DFT results

1. monoclinic SnGe₅Se₃Te₃ (space group Cm): MS-PBEl theoretical largest energy gap near the Fermi level 0.397 eV, theoretical electronic gap between occupied and empty levels 0.397 eV
2. LiAl5O8 (space group P4332), neutral O vacancy (next to 3 Al and 1 Li), 56-atom cell: PBE0-1/3 theoretical largest energy gap near the Fermi level 6.292 eV, theoretical electronic gap between occupied and empty levels 6.292 eV
3. cubic CoTaSi (space group F4̄3m), point defect Hf_Ta, 1 in 8: r2SCAN meta-GGA theoretical largest energy gap near the Fermi level 1.373 eV, theoretical electronic gap between occupied and empty levels 0.000 eV
4. macedonite (lead titanate): evGW0@r2SCAN theoretical largest energy gap near the Fermi level 4.206 eV, theoretical electronic gap between occupied and empty levels 4.206 eV
5. rhombohedral IGZO (space group R3m), point defect Ge_Zn, 1 in 4: HSE06 hybrid DFT theoretical largest energy gap near the Fermi level 1.788 eV, theoretical electronic gap between occupied and empty levels 1.281 eV [experiment: undoped InGaZnO4 (phase not stated): band gap 3.4 eV]
6. hexagonal gallium(III) sulfide, point defect Se_S (site 1 of 3), 1 in 18: HSE06 hybrid DFT theoretical largest energy gap near the Fermi level 2.871 eV, theoretical electronic gap between occupied and empty levels 2.871 eV [experiment: undoped Ga2S3 (Cc): band gap 2.8 eV]
7. rhombohedral Al₂In₄P₃As₃ (space group R3), point defect Sn_Al (site 2 of 2), 1 in 4: BEEF-vdW theoretical largest energy gap near the Fermi level 0.225 eV, theoretical electronic gap between occupied and empty levels 0.000 eV
8. wurtzite InP (space group P63mc), Ge substituting for P, 1 in 18: OFR2 theoretical largest energy gap near the Fermi level 0.558 eV, theoretical electronic gap between occupied and empty levels 0.000 eV [experiment: InP (P63mc): band gap 1.42 eV (nanostructure, 300 K, photoluminescence)]
9. orthorhombic BeFr₂Se₂ (space group Ibam): Hartree-Fock theoretical largest energy gap near the Fermi level 7.722 eV, theoretical electronic gap between occupied and empty levels 7.722 eV
10. monoclinic Al₂PSb (space group Cm), point defect Ge_Al (site 6 of 6), 1 in 18: r2SCAN-L theoretical largest energy gap near the Fermi level 0.841 eV, theoretical electronic gap between occupied and empty levels 0.000 eV
11. Ba2TiO4 (space group P21/c), Sr substituting for Ba (6-fold site), 1 in 8: optB88-vdW theoretical largest energy gap near the Fermi level 4.299 eV, theoretical electronic gap between occupied and empty levels 4.299 eV
12. tetragonal InPd₂Zr₂Sb (space group I4̄2d): r2SCAN+rVV10 theoretical largest energy gap near the Fermi level 0.561 eV, theoretical electronic gap between occupied and empty levels 0.561 eV
13. TiI2O7 (space group Cmc21): HSE06 hybrid DFT theoretical largest energy gap near the Fermi level 3.945 eV, theoretical electronic gap between occupied and empty levels 3.945 eV
14. Sr2ZnNSb (space group P21/m), In substituting for Zn, 1 in 8: HSE06 hybrid DFT theoretical largest energy gap near the Fermi level 0.543 eV, theoretical electronic gap between occupied and empty levels 0.000 eV
15. triclinic HgCd₅Te₆ (space group P1), point defect Bi_Cd (site 4 of 5), 1 in 10: HSE06 hybrid DFT (remark: doubtful: this method may have relaxed the cell to another structure than the given one) theoretical largest energy gap near the Fermi level 0.924 eV
16. Cu2CdSnTe4 (space group I-42m), Zn substituting for Cd, 1 in 4: HISS (remark: doubtful) theoretical largest energy gap near the Fermi level 0.892 eV
17. cubic double perovskite strontium aluminum niobate, point defect Ga_Al, 1 in 4: HSE06 hybrid DFT theoretical largest energy gap near the Fermi level 4.588 eV, theoretical electronic gap between occupied and empty levels 4.588 eV
18. monoclinic PtHfSr₂O₆ (space group C2/m), point defect In_Hf, 1 in 4: HSE06 hybrid DFT theoretical largest energy gap near the Fermi level 2.875 eV, theoretical electronic gap between occupied and empty levels 0.000 eV
19. rhombohedral Ga₄In₃P₇ (space group R3m): HSE06 hybrid DFT theoretical largest energy gap near the Fermi level 1.605 eV, theoretical electronic gap between occupied and empty levels 1.605 eV
20. CaF2 (space group Pnma), Ba substituting for Ca, 25% Ba: HSE06 hybrid DFT theoretical largest energy gap near the Fermi level 9.101 eV, theoretical electronic gap between occupied and empty levels 9.101 eV [experiment: undoped CaF2 (Fm-3m): band gap 12.0 eV (approximate value)]
21. fergusonite lanthanum niobate, point defect Y_Nb, 1 in 4: optB86b-vdW theoretical largest energy gap near the Fermi level 3.384 eV, theoretical electronic gap between occupied and empty levels 0.075 eV [experiment: LaNbO4 (C2/c): optical gap 4.35 eV (from a fit that allows for excitons, at an unstated temperature, by diffuse reflectance, on a powder)]
22. cubic strontium scandate (space group Fd3̄m), point defect Sn_Sc, 1 in 8: HSE06 hybrid DFT theoretical largest energy gap near the Fermi level 3.499 eV, theoretical electronic gap between occupied and empty levels 0.000 eV
23. Sc2Al3N5 (space group Imm2): EV93 theoretical largest energy gap near the Fermi level 2.983 eV, theoretical electronic gap between occupied and empty levels 2.983 eV
24. CaCu2O4 (space group Pmna), S substituting for O (site 1 of 2), 6.25% S: DD-PBE0 theoretical largest energy gap near the Fermi level 2.239 eV, theoretical electronic gap between occupied and empty levels 2.239 eV
25. galena (PbS) (space group Fm-3m), N substituting for S, 1 in 16: TPSS theoretical largest energy gap near the Fermi level 0.480 eV, theoretical electronic gap between occupied and empty levels 0.000 eV [experiment: undoped PbS (cubic, Fm-3m): band gap 0.41 eV (298 K)]
26. orthorhombic Al₃BP₃As (space group Pmm2), point defect Si_P (next to 2 Al and 2 B), 1 in 12: HISS theoretical largest energy gap near the Fermi level 0.918 eV, theoretical electronic gap between occupied and empty levels 0.918 eV, total spin magnetic moment of the cell 1 μ_B, highest spin moment of any atom 0.202 μ_B
27. MgZn2S3 (space group I-4m2), neutral Mg vacancy, 30-atom cell: HSE06 hybrid DFT theoretical largest energy gap near the Fermi level 2.878 eV, theoretical electronic gap between occupied and empty levels 0.177 eV, total spin magnetic moment of the cell 2 μ_B, highest spin moment of any atom 0.303 μ_B
28. monoclinic MgLiKO₂ (space group C2/m), neutral point defect v_O (5-fold site), 30-atom cell: r2SCAN meta-GGA theoretical largest energy gap near the Fermi level 2.392 eV, theoretical electronic gap between occupied and empty levels 1.886 eV
29. InScS₃, point defect Zr_Sc in a sheet, 1 in 4: HSE06 hybrid DFT theoretical largest energy gap near the Fermi level 2.381 eV, theoretical electronic gap between occupied and empty levels 0.000 eV
30. InGa2Al3Sb6 (space group Pm), Tl substituting for Ga (site 1 of 2), 1 in 8: HSE06 hybrid DFT theoretical largest energy gap near the Fermi level 1.173 eV, theoretical electronic gap between occupied and empty levels 1.173 eV
31. trigonal magnesium orthosilicate (space group P3̄m1), point defect Pd_Si, 1 in 6: r2SCAN+D3(BJ) theoretical largest energy gap near the Fermi level 1.879 eV, theoretical electronic gap between occupied and empty levels 1.719 eV [experiment: undoped Mg2SiO4 (forsterite, Pnma): band gap 7.8 eV]
32. TlSe-type InGaTe2 (space group I4/mcm), Rh substituting for In, 1 in 8: HSE06 hybrid DFT (remark: doubtful: the cell isn't fully relaxed) theoretical largest energy gap near the Fermi level 0.578 eV, theoretical electronic gap between occupied and empty levels 0.578 eV, total spin magnetic moment of the cell 2 μ_B, highest spin moment of any atom 1.801 μ_B